When monoclinic AgCdAlTe3 (Cm, #8) is calculated with HSE06, the calculated band gap is 1.3 eV.

We ran r²SCAN on orthorhombic Mg2GaAsN4 (Pmn21, #31) and found that its net magnetic moment is 0.0 μB/atom.

When Zr6CuO (P-1) is calculated with Meep, on r²SCAN, the contrast of the mask's dense lines is 93.0 % and the mask's difference in best focus between two pitches is 12.0 nm.

When Sr3Ge2O7 (I4/mmm) is calculated with HSE06, the calculated band gap is 3.4 eV.

When the (0001) surface of Ca2ScO3 (P-3m1) is calculated with r²SCAN+rVV10, the surface energy is 1.2 J/m2.

When MgZn4Te5 (I-4) is calculated with r²SCAN with the gap of HSE06, with independent particles, the film's extinction coefficient k at 633 nm is 0.00 and the film's refractive index n at 633 nm is 2.83.

We ran strained cells' levels (r²SCAN, without spin-orbit coupling) on ScInS3 (Fddd) (temperature: 600, bands: hse06, carriers: holes, doping: 19) and found that its holes' deformation potential is 1.1 eV.

When CaSnO3 (Pnma) is measured, the thermal conductivity is 0.0327 W/(cm K) (318.7 K, specimen density 5.08 g/cm3, 0.57% water absorption). When orthorhombic CaSnO3 is calculated with Boltzmann equation in r²SCAN, the share of the lattice thermal conductivity that is tunnelling between modes at 300 K by the Boltzmann equation in r2SCAN is 7.85 %, the ratio of the best direction's lattice thermal conductivity to the worst's at 300 K by the Boltzmann equation in r2SCAN is 1.07, the lattice thermal conductivity in r2SCAN at 300 K in the worst direction is 6.59 W/(m K), the mean width of the phonons, as a share of their frequency, at 300 K by the Boltzmann equation in r2SCAN is 1.96 % and the mean lattice thermal conductivity at 300 K by the Boltzmann equation in r2SCAN is 6.84 W/(m K).

We ran r²SCAN on rhombohedral ZnIn2SnO6 (R3, #146) and found that its lattice thermal conductivity in its best direction at 300 K by the Boltzmann equation in r2SCAN is 7.14 W/(m K).

We ran r²SCAN+rVV10 on orthorhombic NaIn2Ga(103) surface (Pnma, #62) and found that its surface energy is 0.6 J/m2.

When orthorhombic YRhSi (Pnma, #62) is calculated with r²SCAN, the formation energy is -1.1 eV/atom.

We ran HSE06 on orthorhombic Bi24O33(PO4)2 (P222, #16) and found that its calculated band gap is 2.8 eV.

When tetragonal Al2Ir2O7 (I-4m2, #119) is calculated with r²SCAN, the reflectance at 58.4 nm by TDDFT is 10.0 %, the reflectance at 30.4 nm by TDDFT is 2 %, the depth of absorption at 58.4 nm by TDDFT is 7.1 nm and the depth of absorption at 30.4 nm by TDDFT is 13.4 nm.

When orthorhombic Y2ReC2(010) surface (Pnma, #62) is calculated with r²SCAN, the work function is 3.5 eV.

We ran r²SCAN on Bi4O4Se3 (Cm) and found that its shear modulus is 17 GPa and its Young's modulus is 45 GPa.

When the (100) surface of AgCdGaTe3 (C2221) is calculated with r²SCAN+rVV10, the surface energy is 0.4 J/m2.

We ran r²SCAN+rVV10 on the (107) surface of BiOS (I4/mmm) (remark: may be polar) and found that its surface energy is 0.7 J/m2.

We ran r²SCAN on hexagonal LaPdHg (P-62m, #189) and found that its volume is 24 Å³/atom.

When rhombohedral Mn2AlCr3S8(01-15) surface (R-3m, #166) is calculated with r²SCAN (remark: may be polar), the surface energy is 0.9 J/m2.

Experimentally, VFe (Pm-3m) has a bulk modulus of 176 GPa (ultrasonic pulse-echo). We ran r²SCAN on cubic VFe (Fd-3m, #227) and found that its bulk modulus is 140 GPa.

We ran r²SCAN with the gap of HSE06, with independent particles on tetragonal Ga4SnSb2Te (I-42m, #121) (gap: HSE06, wavelength: 1550, height: 310) and found that its highest principal refractive index at 1550 nm is 3.88.

In the lab, GaAs (F-43m) shows a shear modulus of 46.6 GPa and a Young's modulus of 119 GPa (single crystal). We ran r²SCAN+rVV10 on zinc-blende GaAs (F-43m) and found that its shear modulus is 48 GPa and its Young's modulus is 118 GPa.

We ran HSE06 on orthorhombic NaSrGaF6 (P212121, #19) and found that its calculated band gap is 8.6 eV.

We ran r²SCAN on the (110) surface of HfMnCo4 (F-43m) and found that its surface energy is 2.6 J/m2.